Simulation summary

BaO, (10-10) film, about 8 Å thick, with Pb for the outermost Ba by HSE06 => computed minimum direct energy gap 2.361 eV
InGaN2(010) surface (space group No. 26), 11.6-Å-thick slab by HSE06 => computed minimum direct energy gap 1.499 eV; vs experiment: In0.5Ga0.5N (alloy, wurtzite, P63mc): band gap = 1.75 eV (film, 295 K, optical absorption)
Ca2NCl(11-20) surface (space group No. 194), 7.2-Å-thick slab by HISS => computed minimum direct energy gap 2.442 eV
SbAsTe3 (space group Pnma) by LDA => computed minimum direct energy gap 0.460 eV
Pb4CdS5(001) surface (space group No. 87), 11.7-Å-thick slab by HSE06 => computed minimum direct energy gap 2.247 eV
GeBiSbTe4 (space group No. 6), freestanding sheet, thickness 1 layer by HSE06 => computed minimum direct energy gap 0.803 eV; vs experiment: bulk GeBiSbTe4 (trigonal, R-3m): band gap = 0.2 eV
SrCaMgP2 (space group No. 36) by rev-vdW-DF2 => computed minimum direct energy gap 1.592 eV
YBiO4 (space group No. 15) by HSE06 => computed minimum direct energy gap 2.562 eV
Mg2ZnN2(100) surface (space group No. 12), 9.3-Å-thick slab by HSE06 => computed minimum direct energy gap 2.007 eV
SrScCuTe3(110) surface (space group No. 63), 12.1-Å-thick slab by HSE06 => computed minimum direct energy gap 1.625 eV
HgZnTe2(100) surface (space group No. 33), 3.8-Å-thick slab by vdW-DF-C09 => computed minimum direct energy gap 1.728 eV
AgCuSnTe3 (space group P21/m), (010) surface, 4.3 Å film by HSE06 => computed minimum direct energy gap 0.633 eV
Al4PAsSb2(11-20) surface (space group No. 156), 10.3-Å-thick slab by HISS => computed minimum direct energy gap 2.029 eV
AgInHfS3(110) surface (space group No. 63), 7.0-Å-thick slab by HSE06 => computed minimum direct energy gap 1.687 eV
Cs2NiH4 (space group I4/mmm), (100) surface, 9.1 Å film by MS0 => computed minimum direct energy gap 1.405 eV
CsAgCl2(100) surface (space group No. 129), 5.0-Å-thick slab by MGGAC => computed minimum direct energy gap 3.747 eV
Ga3NP2(010) surface (space group No. 44), 10.9-Å-thick slab by LDA => computed minimum direct energy gap 0.248 eV
MgPbSnS3 (space group No. 156) by HISS => computed minimum direct energy gap 1.078 eV
Pb4SnS2Se3(010) surface (space group No. 8), 8.5-Å-thick slab by TM => computed minimum direct energy gap 1.170 eV
In2HfSiO7(010) surface (space group No. 8), 4.4-Å-thick slab by HSE06 => computed minimum direct energy gap 3.689 eV
InSn2Te3(11-20) surface (space group No. 164), 8.8-Å-thick slab by HSE06 => computed minimum direct energy gap 0.827 eV
LiAuS2(100) surface (space group No. 12), 6.7-Å-thick slab by HSE06 => computed minimum direct energy gap 2.208 eV
CdSe (space group Pmmn), (100) surface, 10.8 Å film by HISS => computed minimum direct energy gap 2.506 eV; vs experiment: bulk CdSe (wurtzite, P63mc): band gap = 1.75 eV (298 K)
InGa3PAs3(11-20) surface (space group No. 160), 10.1-Å-thick slab by HSEsol+SOC => computed minimum direct energy gap 1.584 eV
Ga2AlB2As5 (space group Cm) by HSE06 => computed minimum direct energy gap 1.084 eV
MgCu2Se2 (space group R-3m), (11-20) surface, 7.8 Å film by HSE06 => computed minimum direct energy gap 1.809 eV
ZrTeSe4 (space group No. 12), freestanding sheet, thickness 1 layer by HSE06+D3 => computed minimum direct energy gap 1.492 eV
YScIn2N4(110) surface (space group No. 99), 4.7-Å-thick slab by LDA => computed minimum direct energy gap 0.676 eV
CdZn2S3(100) surface (space group No. 44), 5.8-Å-thick slab by HSE06 => computed minimum direct energy gap 3.189 eV
Ge9C (space group Cm), (010) surface, 7.7 Å film by r²SCAN => computed minimum direct energy gap 0.282 eV
scheelite-type LuVO4(101) surface (space group No. 88), 9.0-Å-thick slab by r2SCAN+rVV10 => computed minimum direct energy gap 3.299 eV; vs experiment: bulk LuVO4 (I41/amd): band gap = 3.87 eV (luminescence excitation spectra)
KRhSe2(10-10) surface (space group No. 164), 6.6-Å-thick slab by evGW0@r2SCAN => computed minimum direct energy gap 1.591 eV